{"compound": "beryllium cadmium zinc sulfide BeCd2Zn2S5", "space_group": "Imm2, No. 44", "method": "r²SCAN", "crystal density [g/cm3]": 4.238, "mean nearest-neighbor separation [Å]": 2.328, "a [Å]": 3.823, "unit-cell edge length b [Å]": 3.824, "c [Å]": 28.13, "average distance from the S site to its 4 nearest neighbors [Å]": 2.380}
{"compound": "Lu2C3N6", "space_group": "R32", "system": "+2.25% biaxial strain in the (10-10) plane, other dimensions held", "method": "r²SCAN", "remark": "without LO-TO splitting", "maximum zone-center phonon frequency (no LO-TO splitting) [cm⁻¹]": 2044, "measured": "unstrained Lu2C3N6 (R-3c): highest zone-centre phonon = 2080 cm⁻¹ (infrared)"}
{"compound": "orthorhombic OsB2", "space_group": "Pmmn", "system": "+2% biaxial strain in the (001) plane, other dimensions held", "method": "r²SCAN", "electron-phonon coupling strength λ": 0.559, "electronic mean free path at T = 300 K [nm]": 5.596, "measured": "unstrained OsB2 (Pmmn): electron–phonon coupling constant = 0.5 (by McMillan's formula, inverted McMillan formula)"}
{"compound": "rubidium lithium rhodium bromide Rb2LiRhBr6", "space_group": "P-3m1, No. 164", "system": "+1% [11-20] uniaxial strain", "method": "PBEsol", "static dielectric constant": 8.5}
{"compound": "titanium hafnium boride TiHf3B4", "space_group": "Pmm2, No. 25", "method": "r²SCAN", "crystal density [g/cm3]": 10.52, "mean nearest-neighbor separation [Å]": 2.173, "a [Å]": 3.180, "unit-cell edge length b [Å]": 3.454, "c [Å]": 9.005, "average distance from the Hf site to its 7 nearest neighbors [Å]": 2.526}
{"compound": "CdInPSe", "space_group": "R3m, No. 160", "system": "-1.5% [0001] uniaxial strain", "method": "PET-OMAD-S (machine-learned potential)", "strain energy per atom [meV atom⁻¹]": 1.574, "axial stress under uniaxial loading (tensile positive) [GPa]": -1.246}
{"compound": "CaLaRh2 intermetallic", "space_group": "Fm-3m, No. 225", "method": "HSE12s+SOC", "density of states within about 0.2 eV of the Fermi energy [states/eV per atom]": 0.405, "mean magnitude of the group velocity on the Fermi surface [10⁵ m/s]": 6.852}
{"compound": "indium gallium aluminum phosphide InGa2AlP4", "space_group": "P-42m, No. 111", "method": "DD-r2SCANH", "computed bandgap energy [eV]": 2.38}
{"compound": "Cs2TiTeO6", "space_group": "Fm-3m, No. 225", "method": "mBEEF", "volume per atom [Å^3/atom]": 13.8}
{"compound": "molybdenum tungsten nitride MoW2N6", "space_group": "C222, No. 21", "system": "pressure: 0.5 GPa", "method": "PBEsol", "remark": "doubtful", "mean electronic dielectric constant ε∞": 11.92, "directionally averaged long-wavelength refractive index": 3.452}
{"compound": "BiCuSeO", "space_group": "P4/nmm, No. 129", "system": "+1.5% biaxial strain in (001), no Poisson relaxation", "method": "optB88-vdW", "computed bandgap energy [eV]": 0.20, "measured": "BiCuSeO (P4/nmm): optical gap = 0.8 eV (at room temperature, by diffuse reflectance, on a powder)"}
{"compound": "scandium calcium bismuth oxide ScCa2BiO6", "space_group": "R3, No. 146", "system": "shear strain of +1.12% between the [0001] and [11-20] directions", "method": "HSE06", "computed direct gap Eg,dir [eV]": 3.950}
{"compound": "lanthanum iridium oxide La6IrO12", "space_group": "R-3, No. 148", "system": "+0.8% [0001] uniaxial strain", "method": "r²SCAN", "maximum local spin moment [Bohr magnetons]": 1.400, "strain energy per atom [meV atom⁻¹]": 0.497, "axial stress under uniaxial loading (tensile positive) [GPa]": 1.216}
{"compound": "sodium lithium molybdenum fluoride NaLi2MoF6", "space_group": "R-3, No. 148", "system": "+3% [0001] uniaxial strain", "method": "r²SCAN", "maximum local spin moment [Bohr magnetons]": 2.001, "strain energy per atom [meV atom⁻¹]": 2.837, "axial stress under uniaxial loading (tensile positive) [GPa]": 2.647}
{"compound": "NbWSiC3", "space_group": "P3m1, No. 156", "system": "ε_biax = -1.6% in the (10-10) plane", "method": "r²SCAN", "density of states within about 0.2 eV of the Fermi energy [states/eV per atom]": 0.390, "strain energy per atom [meV atom⁻¹]": 9.251, "mean biaxial stress (tension positive) [GPa]": -7.532}
{"compound": "MgCdPbZnSe4", "space_group": "I-4", "method": "PBEsol", "remark": "without LO-TO splitting", "maximum zone-center phonon frequency (no LO-TO splitting) [cm⁻¹]": 263}